Computed values

According to PBEsol, cubic rhenium trioxide (-0.75% uniaxial deformation along [110]) has a ρ of 7.409 g cm⁻³, an avg. NN distance r$_{NN}$ of 1.872 Å, a distance from oxygen to the closest atom in its first coordination shell of 1.871 Å, a longest O–X distance (X = first-shell neighbor) of 1.874 Å and a ⟨ε$_{⊥}$⟩ of 0.265 %. Experimentally, unstrained ReO3 (Pm-3m) has a density of 7.43 g/cm³. According to PBEsol, YNi$_{2}$Si$_{2}$ (I4/mmm, no. 139) (in the YPd$_{2}$Si$_{2}$ lattice) has an avg. NN distance r$_{NN}$ of 2.523 Å and an average of the 4 shortest interatomic distances from the Ni site of 2.359 Å. According to PBEsol, tantalum monoxide (Pm$\bar{3}$m, no. 221) has an average DOS within approximately ±0.2 eV of the Fermi level of 0.299 states/eV per atom, a shear modulus (VRH average) of 181.1 GPa, an E$_{VRH}$ of 448.5 GPa, a second-order elastic constant C$_{11}$ of 624.7 GPa, a second-order elastic constant C$_{12}$ of 116.0 GPa and a second-order elastic constant C$_{44}$ of 143.9 GPa. According to PET-OMat-S (machine-learned potential), zinc-blende AlAs (F-43m) has a mean atomic volume of 23.6 A^3/atom. In the lab, AlAs (F-43m) shows a volume of 22.67 Å³/atom (diffraction). At the PBEsol level, SiGe (P-6m2) (remark: doubtful: the gap is so narrow that the bands may be inverted) shows a m$_{h}$* (harmonic average over directions) of 0.171 m₀. At the PBEsol level, zinc blende indium(III) arsenide (F$\bar{4}$3m, no. 216) (3 GPa) shows a mean atomic volume of 26.9 A^3/atom. In experiments on InAs (F-43m) at ambient pressure, the volume is 27.79 Å³/atom (diffraction). According to PBEsol, hcp Zn (P63/mmc) has an electrical resistivity at 300 K of 5.1 μΩ-cm. When Zn (P63/mmc) is measured, the resistivity is 6 μΩ cm (293 K). According to r2SCAN, TiSiC$_{2}$ (P3m1, no. 156) (under uniaxial strain of +2.25% in the [11$\bar{2}$0] direction, other dimensions fixed) (remark: doubtful: the k-points may have missed a band edge, or a crossing of bands) has an electron effective mass m* of 0.32 m₀. According to PET-OMAD-S (machine-learned potential), GaAl$_{2}$PN$_{2}$ (P3m1, no. 156) has a second-order elastic constant C$_{44}$ of 62.57 GPa, a VRH Poisson's ratio of 0.289, an empirically estimated Vickers hardness of 9.754 GPa, a longitudinal sound velocity v$_{l}$ (polycrystalline) of 7.653 km s⁻¹, an isotropic aggregate V$_{S}$ of 4.168 km s⁻¹ and a Debye temperature from elastic constants of 580.0 K. According to LDA, AlBNAs (R3m, no. 160) has a shear modulus (VRH average) of 106.2 GPa, an E$_{VRH}$ of 260.7 GPa, a second-order elastic constant C$_{11}$ of 348.6 GPa, a second-order elastic constant C$_{12}$ of 77.76 GPa and a second-order elastic constant C$_{13}$ of 54.22 GPa. According to PBE, Cu$_{3}$Al (Pm$\bar{3}$n, no. 223) (in the Mo$_{3}$Al lattice) has a calculated band-gap energy of 0.00 eV. According to SCAN, BaMg$_{2}$As$_{2}$ (P$\bar{3}$m1, no. 164) (in the BaMg$_{2}$Sb$_{2}$ lattice) has a calculated band-gap energy of 1.30 eV. According to PBE, TiW$_{2}$N$_{3}$ (P$\bar{6}$m2, no. 187) has a mean atomic volume of 10.2 A^3/atom. At the rev-vdW-DF2 level, NaSrSb (P$\bar{6}$2m, no. 189) shows a m$_{h}$* (harmonic average over directions) of 0.242 m₀. According to r2SCAN+D3(BJ), cadmoselite (cadmium selenide) has a m$_{h}$* (harmonic average over directions) of 0.271 m₀. As measured, CdSe (P63mc) has a hole mass of 0.6 m_e (density-of-states). At the HSE03 level, zinc-blende BP (F-43m) shows a calculated band-gap energy of 1.77 eV. Experiment gives it a band gap of 2.0 eV (300 K). According to PBEsol on HSE06 bands+SOC, LiBC (P63/mmc) (+0.5% uniaxial strain along [1-100]) has a mean mobility of electrons over crystal directions at 300 K of 439.4 cm²/(V s), a longitudinal electron mobility (parallel to stress, 300 K) of 367.0 cm²/(V s), an average electron mobility perpendicular to the stress at 300 K of 475.6 cm²/(V s), a one-third of the trace of the hole mobility tensor at 300 K of 110.5 cm²/(V s), a hole mobility parallel to the applied stress at 300 K of 98.26 cm²/(V s) and an average hole mobility perpendicular to the stress at 300 K of 116.5 cm²/(V s). According to PBEsol, indium(III) fluoride (R$\bar{3}$c, no. 167) has a second-order elastic constant C$_{33}$ of 64.73 GPa, a second-order elastic constant C$_{44}$ of 37.54 GPa, a VRH Poisson's ratio of 0.099, a longitudinal sound velocity v$_{l}$ (polycrystalline) of 3.114 km s⁻¹, an isotropic aggregate V$_{S}$ of 2.078 km s⁻¹ and a Debye temperature from elastic constants of 274.1 K. At the PET-MAD-S 1.6 (machine-learned potential) level, CsCl-type RuGa (+2% biaxial strain parallel to (110)) (remark: without LO-TO splitting) shows a maximum zone-center phonon frequency (no LO-TO splitting) of 222 1/cm. At the PBEsol level, InB$_{3}$P$_{4}$ (I$\bar{4}$2m, no. 121) shows a second-order elastic constant C$_{13}$ of 79.62 GPa, a second-order elastic constant C$_{33}$ of 227.3 GPa, a second-order elastic constant C$_{44}$ of 110.6 GPa, a VRH Poisson's ratio of 0.206, an empirically estimated Vickers hardness of 14.18 GPa and a longitudinal sound velocity v$_{l}$ (polycrystalline) of 8.031 km s⁻¹. At the LDA level, matlockite-type BaFCl (P4/nmm) (at 1.5 GPa) shows a calculated smallest valence-to-conduction band gap at the same k-point of 5.015 eV. According to PBEsol, Zr$_{2}$Ga (I4/mcm, no. 140) has a mean atomic volume of 19.7 A^3/atom. As measured, it has a volume of 20.39 Å³/atom (diffraction). According to PBE, TiMo$_{2}$CN$_{2}$ (P$\bar{6}$m2, no. 187) has a mean atomic volume of 10.1 A^3/atom. According to PBEsol, ordered K$_{0.75}$Li$_{0.25}$ (Fm$\bar{3}$m, no. 225) (remark: doubtful) has an avg. NN distance r$_{NN}$ of 4.168 Å, a lattice constant a of 9.627 Å, an average distance d$_{avg}$ from K to the 8 nearest atoms of 4.168 Å and an average distance d$_{avg}$ from Li to the 8 nearest atoms of 4.168 Å.